DFT results

MoIrSi [F-43m, #216]
functional: DFT-LDA
electronic density of states near the Fermi level (within about 0.2 eV): 0.745 states/eV per atom
⟨v_F⟩: 3.743 10⁵ m/s

ScRh5 [P6/mmm, #191]
functional: GGA-PBE
electronic density of states near the Fermi level (within about 0.2 eV): 1.343 states/eV per atom

Na2LiNbO4 [P-6m2, #187]
functional: GGA-PBEsol
remark: doubtful
electronic density of states near the Fermi level (within about 0.2 eV): 0.423 states/eV per atom

Hf3W3Ga2 [R32, #155], under biaxial strain of +1% in the (0001) plane
functional: GGA-PBE
electronic density of states near the Fermi level (within about 0.2 eV): 1.012 states/eV per atom
total energy per atom referenced to zero strain: 2.266 meV per atom
average in-plane stress (tensile positive): 2.158 GPa

CsCl-type ruthenium aluminide
functional: WC
electronic density of states near the Fermi level (within about 0.2 eV): 0.813 states/eV per atom
⟨v_F⟩: 5.391 10⁵ m/s

Si [Pm-3m], -1% biaxial strain in the (111) plane
functional: r2SCAN+D3(BJ)
electronic density of states near the Fermi level (within about 0.2 eV): 0.382 states/eV per atom
⟨v_F⟩: 13.51 10⁵ m/s
total energy per atom referenced to zero strain: 1.509 meV per atom
average in-plane stress (tensile positive): -1.301 GPa

TiSSe, sheet
functional: GGA-PBE
electronic density of states near the Fermi level (within about 0.2 eV): 0.229 states/eV per atom
average in-plane Young's modulus Y_2D: 62.55 N/m

TaNbC2 [R-3m], +1.5% biaxial strain in the (0001) plane
functional: GGA-PBEsol
electronic density of states near the Fermi level (within about 0.2 eV): 0.354 states/eV per atom
⟨v_F⟩: 7.162 10⁵ m/s

Nb3Mo3AgAl [Pmm2, #25], -1.2% uniaxial strain parallel to [010]
functional: r²SCAN
electronic density of states near the Fermi level (within about 0.2 eV): 1.020 states/eV per atom
total energy per atom referenced to zero strain: 2.378 meV per atom
uniaxial stress (tension positive): -3.639 GPa

ordered Ba0.5Sr0.5RuO3 [Fm-3m, #225]
functional: GGA-PBE
electronic density of states near the Fermi level (within about 0.2 eV): 0.537 states/eV per atom
DOS spin polarization near E_F: 4.00 %
maximum atom-resolved spin moment: 1.076 μ_B

ZrNb2CN2 [Immm, #71], with the lattice vectors of TaNb2CN2
functional: SCAN
electronic density of states near the Fermi level (within about 0.2 eV): 0.375 states/eV per atom

D03 Fe3Ga, with the lattice vectors of Fe3Al
functional: RPBE
electronic density of states near the Fermi level (within about 0.2 eV): 1.029 states/eV per atom
⟨v_F⟩: 2.588 10⁵ m/s
DOS spin polarization near E_F: -49.87 %
maximum atom-resolved spin moment: 2.432 μ_B
measured: unstrained Fe3Ga (Fm-3m): ordered moment = 2.5 μB (for Fe)

BFN [Amm2, #38], under biaxial strain of -1.6% in the (001) plane
functional: GGA-PBE
electronic density of states near the Fermi level (within about 0.2 eV): 0.256 states/eV per atom
DOS spin polarization near E_F: -45.48 %
maximum atom-resolved spin moment: 3.457 μ_B
total energy per atom referenced to zero strain: 5.304 meV per atom
average in-plane stress (tensile positive): -3.781 GPa

face-centered cubic palladium
functional: GGA-PBEsol
electronic density of states near the Fermi level (within about 0.2 eV): 2.120 states/eV per atom
⟨v_F⟩: 2.954 10⁵ m/s
VRH shear modulus G: 53.28 GPa
Hill Young's modulus E_H: 147.0 GPa
elastic stiffness constant C11: 245.2 GPa
elastic stiffness constant C12: 182.9 GPa
measured: shear modulus = 48.3 GPa, Young's modulus = 121 GPa (isotropic mean value), C11 = 234 GPa, C12 = 171 GPa (fcc, single crystal)

Ti2V2Si3Ge [Pm]
functional: optB88-vdW
electronic density of states near the Fermi level (within about 0.2 eV): 0.710 states/eV per atom

Fe7Co [Im-3m], -2% biaxial strain in the (001) plane
functional: r²SCAN
electronic density of states near the Fermi level (within about 0.2 eV): 0.610 states/eV per atom
DOS spin polarization near E_F: -59.70 %
maximum atom-resolved spin moment: 2.720 μ_B
total energy per atom referenced to zero strain: 5.808 meV per atom
average in-plane stress (tensile positive): -4.181 GPa

WRuAs2Cl2 [P-6m2]
functional: DFT-LDA
electronic density of states near the Fermi level (within about 0.2 eV): 0.495 states/eV per atom

La2AgZnSb4 [P-4m2], -3% biaxial strain in the (001) plane, other dimensions held
functional: RPBE
electronic density of states near the Fermi level (within about 0.2 eV): 0.214 states/eV per atom
total energy per atom referenced to zero strain: 22.63 meV per atom
average in-plane stress (tensile positive): -4.742 GPa

Nb2Zr2N3 [I4/mmm]
functional: DFT-LDA
electronic density of states near the Fermi level (within about 0.2 eV): 0.479 states/eV per atom

NaCl-type indium monoselenide
functional: PBE+D3(BJ)
electronic density of states near the Fermi level (within about 0.2 eV): 0.488 states/eV per atom
⟨v_F⟩: 8.589 10⁵ m/s
VRH shear modulus G: 16.47 GPa
Hill Young's modulus E_H: 45.06 GPa
elastic stiffness constant C11: 84.08 GPa
elastic stiffness constant C12: 43.35 GPa

VCoB2 [I-4m2, #119], at p = 7.5 GPa
functional: optB88-vdW
electronic density of states near the Fermi level (within about 0.2 eV): 0.489 states/eV per atom

EuZn2CSe [P3m1, #156], (0001) biaxial strain, ε_∥ = -3%, ε_⊥ = 0
functional: GGA-PBE
remark: doubtful
electronic density of states near the Fermi level (within about 0.2 eV): 0.334 states/eV per atom
DOS spin polarization near E_F: 96.46 %

MoSn2S6 [C2/m, #12]
functional: DFT-LDA
electronic density of states near the Fermi level (within about 0.2 eV): 0.591 states/eV per atom
maximum atom-resolved spin moment: 0.000 μ_B
DOS spin polarization near E_F: 17.65 %

LaPt3B [P6/mmm], +1.6% biaxial strain in the (0001) plane
functional: r²SCAN
electronic density of states near the Fermi level (within about 0.2 eV): 0.416 states/eV per atom
total energy per atom referenced to zero strain: 8.837 meV per atom
average in-plane stress (tensile positive): 4.681 GPa

nickel antimonide [F-43m, #216]
functional: GGA-PBEsol
electronic density of states near the Fermi level (within about 0.2 eV): 0.805 states/eV per atom
⟨v_F⟩: 7.012 10⁵ m/s
total energy with respect to the P63/mmc structure: 547.2 meV per atom

TiCoGa5 [P4/mmm, #123], ε = +2% along [001], all other strain components zero
functional: rev-vdW-DF2
electronic density of states near the Fermi level (within about 0.2 eV): 0.417 states/eV per atom
total energy per atom referenced to zero strain: 2.912 meV per atom
uniaxial stress (tension positive): 3.438 GPa

FeB-type MnB [Pnma], spins ferromagnetic
functional: r²SCAN
electronic density of states near the Fermi level (within about 0.2 eV): 0.210 states/eV per atom
DOS spin polarization near E_F: -21.19 %
maximum atom-resolved spin moment: 2.264 μ_B

Pt3Zn3AlSn [Amm2, #38], at p = 12 GPa
functional: GGA-PBE
electronic density of states near the Fermi level (within about 0.2 eV): 0.282 states/eV per atom

Cs2AgPBr6 [P4/mmm, #123]
functional: r²SCAN
electronic density of states near the Fermi level (within about 0.2 eV): 0.147 states/eV per atom

bcc indium
functional: GGA-PBE
electronic density of states near the Fermi level (within about 0.2 eV): 0.484 states/eV per atom
⟨v_F⟩: 14.20 10⁵ m/s

InGaSe2 [P4/mmm]
functional: DFT-LDA
electronic density of states near the Fermi level (within about 0.2 eV): 0.379 states/eV per atom
⟨v_F⟩: 8.252 10⁵ m/s
VRH shear modulus G: 26.21 GPa
Hill Young's modulus E_H: 69.71 GPa
elastic stiffness constant C11: 102.5 GPa
elastic stiffness constant C12: 59.03 GPa

copper [Fm-3m, #225]
functional: PBE+SOC
electronic density of states near the Fermi level (within about 0.2 eV): 0.299 states/eV per atom
⟨v_F⟩: 11.04 10⁵ m/s